Simulation summary

compound; space group; system; method; remark; result; experiment
Mg2TiO4 (magnesium orthotitanate); Imma; -; evGW0@r²SCAN; -; calculated band gap 7.05 eV; -
In3Te2S2; C2/m; -; LDA; -; density of states within about 0.2 eV of the Fermi level 0.195 states/eV per atom; -
Cu6NbVTe8; P-4m2; -; r2SCAN; -; calculated smallest direct gap 0.916 eV; -
GaAlSe2; P-6m2; -; rev-vdW-DF2; -; "onset of strong absorption (10 per μm) 2.631 eV; reflectance at 589 nm 28.67 %; refractive index at 589 nm 3.303; extinction coefficient at 589 nm 0.073; refractive index at 193 nm 2.020; extinction coefficient at 193 nm 2.367"; -
CdI2-type silicon disulfide; P-3m1; -; HSE06+D3(BJ); -; calculated smallest direct gap 2.906 eV; -
LaMoN3; Ama2; in the YMoN3 lattice; r2SCAN; -; calculated band gap 1.37 eV; -
Zr2PdSi2; P4/mbm; -; PBEsol; -; energy relative to the C2/m structure 19.91 meV/atom; -
RbTaF6; R-3m; -; HSE06; -; volume 18.8 Å³ per atom; -
CrCo3; I4/mmm; -0.5% (001) biaxial strain; SevenNet-0 (machine-learned potential); -; "energy relative to the unstrained cell 0.183 meV/atom; mean in-plane stress, positive in tension -0.549 GPa"; -
WP (tungsten phosphide); I41md; -; PBEsol; -; volume 14.3 Å³ per atom; WP (Pnma): volume = 14.39 Å³/atom (diffraction)
Al2Ga2S5Se; C2; -1.5% (001) biaxial strain; PBEsol; -; mean electron effective mass 0.42 electron masses; -
Rb2AgLaCl6; Fm-3m; -0.75% (110) biaxial strain; r2SCAN; -; calculated band gap 3.94 eV; -
Zr6MoWN12; Cm; +1% uniaxial strain along [010]; PBEsol; -; volume 12.3 Å³ per atom; -
ZrTa2VS8; P2/m; -; HSE06+D3(BJ); -; calculated band gap 0.00 eV; -
Ag5Al3; P3m1; -; r2SCAN; doubtful; density of states within about 0.2 eV of the Fermi level 0.255 states/eV per atom; -
MnPdNi; C2/m; -; r2SCAN; -; "lattice constant a 9.422 Å; lattice constant b 2.824 Å; lattice constant c 6.387 Å; density 9.108 g/cm³; mean distance to the nearest neighbour 2.535 Å; β of the conventional cell 109.2 °"; -
BaCaBiF; P4/nmm; -; PET-MAD-S 1.6 (machine-learned potential); -; bulk modulus 33 GPa; -
Y3PdZn2; P4/mmm; +1.2% strain applied along the [001] axis; LDA; -; density of states within about 0.2 eV of the Fermi level 0.719 states/eV per atom; -
TiSnPtS6; R3; -1% (0001) biaxial strain; HSE06+D3; -; calculated band gap 1.69 eV; -
GeSn6C; R3m; -; MACE-MPA-0 (machine-learned potential); -; volume 29.5 Å³ per atom; -
AuSi4As2; C2/m; -; mBEEF; -; density of states within about 0.2 eV of the Fermi level 0.268 states/eV per atom; -
MoRh2; I4/mmm; -; r2SCAN; -; formation energy -0.16 eV per atom; -
Ag5Al4; Immm; -1.2% (010) biaxial strain; rMS-RPBEl; -; calculated band gap 0.00 eV; -
Rh4CuAl5; P4/mmm; -2.4% biaxial strain in the (001) plane; HSE06; -; calculated band gap 0.00 eV; -